Simulation summary

| Compound | Space group | experiment | Theory | Remark | Result |
|---|---|---|---|---|---|
| KCl3 | R-3m | - | HSE06 | - | D_calc 1.513 g/cm3; average nearest-neighbor distance 2.506 Å; lattice constant a 5.090 Å; lattice parameter c 21.35 Å; average distance from Cl to the nearest atom 2.272 Å |
| BaAcGaO4 | I4mm | - | r²SCAN | - | D_calc 8.026 g/cm3; average nearest-neighbor distance 2.198 Å; lattice constant a 3.964 Å; lattice parameter c 13.12 Å; average Ba-site bond length (9 nearest neighbors) 2.785 Å |
| CrNiSe2 | P-31m | - | PBEsol | not the ground state | D_calc 7.053 g/cm3; average nearest-neighbor distance 2.507 Å; lattice constant a 6.306 Å; lattice parameter c 5.510 Å; average Ni-site bond length (6 nearest neighbors) 2.510 Å |
| HfMoC | P31m | - | r²SCAN | - | D_calc 11.33 g/cm3; average nearest-neighbor distance 2.172 Å; lattice constant a 5.420 Å; lattice parameter c 4.952 Å; average Hf-site bond length (3 nearest neighbors) 2.256 Å |
| SrMoO4 | P4/nbm | SrMoO4 (scheelite, I41/a): density = 4.662 g/cm³ | PBEsol | - | D_calc 4.804 g/cm3; average nearest-neighbor distance 1.913 Å; lattice constant a 5.841 Å; lattice parameter c 5.016 Å; average Mo-site bond length (4 nearest neighbors) 1.779 Å |
| BaMg2Sb2 | P-3m1 | density = 4.47 g/cm³ (Al2CaSi2 type, X-ray density), a = 4.77, c = 8.1 Å (diffraction) | r²SCAN | - | D_calc 4.381 g/cm3; average nearest-neighbor distance 3.026 Å; lattice constant a 4.790 Å; lattice parameter c 8.192 Å; shortest Mg nearest-neighbor distance 2.899 Å |
| IrMoPt | I4mm | - | r²SCAN | - | D_calc 17.91 g/cm3; average nearest-neighbor distance 2.690 Å; lattice constant a 2.762 Å; lattice parameter c 11.75 Å; average Ir-site bond length (12 nearest neighbors) 2.761 Å |
| SrTl2O2 | R-3m | - | r2SCAN+D3(BJ) | - | D_calc 8.489 g/cm3; average nearest-neighbor distance 2.547 Å; lattice constant a 3.609 Å; lattice parameter c 27.48 Å; average Sr-site bond length (6 nearest neighbors) 2.524 Å |
| Ti2Zn | P63/mmc | - | r²SCAN | doubtful: a missing or small moment may come from starting with too little spin, or none | D_calc 5.589 g/cm3; average nearest-neighbor distance 2.642 Å; lattice constant a 4.488 Å; lattice parameter c 5.488 Å; average Zn-site bond length (11 nearest neighbors) 2.805 Å |
| AuCu2In2PdZr2 | P-4m2 | - | r²SCAN | - | D_calc 9.978 g/cm3; average nearest-neighbor distance 2.821 Å; lattice constant a 4.610 Å; lattice parameter c 6.598 Å; average Au-site bond length (8 nearest neighbors) 2.856 Å |
| OSSb2Se | P1 | - | HSE06 | doubtful: the cells may differ in a second way, such as a distortion that only some of them made, so their differences needn't come from the stated change | D_calc 4.831 g/cm3; lattice constant a 4.155 Å; lattice parameter b 6.232 Å; lattice parameter c 10.20 Å |
| Al2Ru4TiW | P4/mmm | - | r²SCAN | - | D_calc 10.26 g/cm3; average nearest-neighbor distance 2.623 Å; lattice constant a 4.291 Å; lattice parameter c 6.066 Å; average W-site bond length (8 nearest neighbors) 2.619 Å |
| AlBGa2Sb4 | R3m | - | r²SCAN | - | D_calc 5.241 g/cm3; average nearest-neighbor distance 2.516 Å; lattice constant a 4.196 Å; lattice parameter c 41.41 Å; d_avg (Sb site to first-shell neighbours) 2.572 Å |
| Sr2AlTaO6 | P4/mmm | - | r²SCAN | - | D_calc 6.588 g/cm3; average nearest-neighbor distance 2.084 Å; lattice constant a 3.932 Å; lattice parameter c 7.813 Å; average Sr-site bond length (12 nearest neighbors) 2.782 Å |
| Au2MoRu2Ta | Amm2 | - | r²SCAN | - | D_calc 15.07 g/cm3; average nearest-neighbor distance 2.665 Å; mean Ta–neighbor distance (14 nearest neighbors) 2.930 Å; mean Mo–neighbor distance (14 nearest neighbors) 2.932 Å |
| Co2RhSn | P4/mmm | - | r²SCAN | - | D_calc 9.953 g/cm3; average nearest-neighbor distance 2.689 Å; lattice constant a 3.802 Å; lattice parameter c 3.918 Å; average Co-site bond length (12 nearest neighbors) 2.716 Å |
| O4TiZn2 | Imma | O4TiZn2 (spinel, Fd-3m): density = 5.12 g/cm³ | HSE06 | - | D_calc 5.312 g/cm3; average nearest-neighbor distance 1.969 Å; lattice constant a 5.904 Å; lattice parameter b 5.960 Å; lattice parameter c 8.620 Å; average Ti-site bond length (6 nearest neighbors) 1.968 Å |
| LiAgGa2Se4 | I-4 | - | r²SCAN | - | D_calc 4.907 g/cm3; average nearest-neighbor distance 2.463 Å; lattice constant a 5.950 Å; lattice parameter c 10.90 Å; mean Ag–neighbor distance (4 nearest neighbors) 2.647 Å; mean Li–neighbor distance (4 nearest neighbors) 2.558 Å |
| cotunnite-type CaCl2 | - | CaCl2 (hydrophilite, Pnnm): density = 2.152 g/cm³ (288 K) | r²SCAN | - | D_calc 2.646 g/cm3; average nearest-neighbor distance 2.822 Å; lattice constant a 7.225 Å; lattice parameter b 4.413 Å; lattice parameter c 8.736 Å; mean Cl–neighbor distance (3 nearest neighbors) 2.863 Å |
| CNNa | Cc | CNNa (cubic, Fm-3m): density = 1.6 g/cm³ | PBEsol | - | D_calc 1.678 g/cm3; average nearest-neighbor distance 1.606 Å; lattice parameter b 3.797 Å; average Na-site bond length (6 nearest neighbors) 2.602 Å |
| AuCuO6V2 | R3 | - | HSE06 | - | D_calc 6.442 g/cm3; average nearest-neighbor distance 1.818 Å; lattice constant a 4.976 Å; lattice parameter c 16.53 Å; mean Cu–neighbor distance (6 nearest neighbors) 2.544 Å; mean Au–neighbor distance (6 nearest neighbors) 2.455 Å |
| In4IrPd3 | P4/mmm | - | r²SCAN | - | D_calc 11.68 g/cm3; average nearest-neighbor distance 2.822 Å; lattice constant a 3.134 Å; lattice parameter c 14.04 Å; d_avg (In site to first-shell neighbours) 2.944 Å |
| Cl2H4O2Sr | C2/m | Cl2H4O2Sr (C2/c): density = 2.6715 g/cm³ (298 K) | PBEsol | doubtful | D_calc 2.095 g/cm3; lattice constant a 7.998 Å; lattice parameter b 9.157 Å; lattice parameter β (conventional cell) 104.9 ° |
| Cs2PbCl4Br2 | I4/mmm | - | HSE06 | - | D_calc 3.958 g/cm3; average nearest-neighbor distance 2.863 Å; lattice constant a 7.819 Å; lattice parameter c 10.63 Å; average Pb-site bond length (6 nearest neighbors) 2.589 Å |
| SbSeY | I4/mmm | - | PBEsol | - | D_calc 6.522 g/cm3; average nearest-neighbor distance 2.887 Å; lattice constant a 4.090 Å; lattice parameter c 17.63 Å; average Y-site bond length (9 nearest neighbors) 3.121 Å |
| AuInRhY | Pmmm | - | r²SCAN | - | D_calc 10.65 g/cm3; average nearest-neighbor distance 2.898 Å; lattice constant a 3.579 Å; lattice parameter b 4.559 Å; lattice parameter c 4.813 Å; average In-site bond length (12 nearest neighbors) 3.070 Å |
| AgZnZr2 | Pmm2 | - | PBEsol | - | D_calc 7.981 g/cm3; average nearest-neighbor distance 2.888 Å; lattice constant a 2.959 Å; lattice parameter b 4.875 Å; lattice parameter c 5.131 Å; average Zn-site bond length (12 nearest neighbors) 2.961 Å |
| CInNb2 | R3m | CInNb2 (P63/mmc): density = 8.3 g/cm³ | r²SCAN | - | D_calc 8.229 g/cm3; average nearest-neighbor distance 2.400 Å; lattice constant a 3.164 Å; lattice parameter c 21.83 Å; average In-site bond length (13 nearest neighbors) 3.145 Å |
| GeIBr | C2/m | - | r2SCAN+rVV10 | - | D_calc 4.711 g/cm3; average nearest-neighbor distance 2.761 Å; lattice constant a 13.70 Å; lattice parameter b 4.129 Å; lattice parameter c 7.121 Å; lattice parameter β (conventional cell) 102.1 ° |
| Al3Ga2Sb2As3 | Cm | - | r²SCAN | - | D_calc 4.540 g/cm3; average nearest-neighbor distance 2.496 Å; lattice constant a 13.76 Å; lattice parameter b 4.150 Å; lattice parameter c 10.15 Å; lattice parameter β (conventional cell) 119.6 ° |
| S4Sc2Sn | C2/m | - | r²SCAN | - | D_calc 3.398 g/cm3; average nearest-neighbor distance 2.587 Å; lattice constant a 14.82 Å; lattice parameter b 3.776 Å; lattice parameter c 6.453 Å; lattice parameter β (conventional cell) 114.2 ° |
| Nb2TiSnS8 | P-1 | - | r2SCAN+D3(BJ) | - | D_calc 4.065 g/cm3; average nearest-neighbor distance 2.465 Å; lattice constant a 6.730 Å; lattice parameter b 6.763 Å; lattice parameter c 7.028 Å; mean Sn–neighbor distance (6 nearest neighbors) 2.563 Å |